crystal; symmetry; method; remark; result; experiment
Sr2RaI6; P31m, no. 157; r²SCAN+rVV10; -; net spin moment 0.0 μB/atom; -
Fe12LaB6; R-3m, no. 166; DFT (r2SCAN); -; "ρ 7.13 g/cm^3; decomposition energy ΔEd (compound minus competing phases) 78 meV/atom; E_coh per atom 5.27 eV atom⁻¹; electronic DOS g(EF) 0.61 per eV per atom"; -
Sn3Zr5O; P63/mcm, no. 193; DFT (r2SCAN); -; ΔHf -1.1 eV atom⁻¹; -
GaZn2Ba2Ge; P-6m2, no. 187; DFT (r2SCAN); -; V/N 28 A^3/atom; -
TmPO4; I41/amd; hybrid DFT (HSE06); 4f levels left out; calculated energy gap 8.4 eV; -
Hg3Pt2Cs; P6/mmm, no. 191; r²SCAN+rVV10; -; ΔHf -0.2 eV atom⁻¹; -
TiBa3S5; P63/mcm, no. 193; r²SCAN+rVV10; -; "ρ 4.68 g/cm^3; decomposition energy ΔEd (compound minus competing phases) 148 meV/atom; E_coh per atom 5.07 eV atom⁻¹; electronic DOS g(EF) 0.18 per eV per atom"; -
Cu4NiTiSe4; I-4; r²SCAN+rVV10; -; V/N 18 A^3/atom; -
PdAg2Cl6; P-31m, no. 162; r²SCAN+rVV10; -; "ρ 4.58 g/cm^3; decomposition energy ΔEd (compound minus competing phases) 6 meV/atom; E_coh per atom 2.74 eV atom⁻¹"; -
NiW3B3H; Cmcm, no. 63; DFT (r2SCAN); -; V/N 9 A^3/atom; -
brookite (titanium(IV) oxide); -; DFT (r2SCAN); -; V/N 11 A^3/atom; volume 10.72 Å³/atom (diffraction)
rubidium hexafluorobismuthate; R-3, no. 148; DFT (r2SCAN); -; "ρ 5.07 g/cm^3; decomposition energy ΔEd (compound minus competing phases) -88 meV/atom; E_coh per atom 3.44 eV atom⁻¹"; -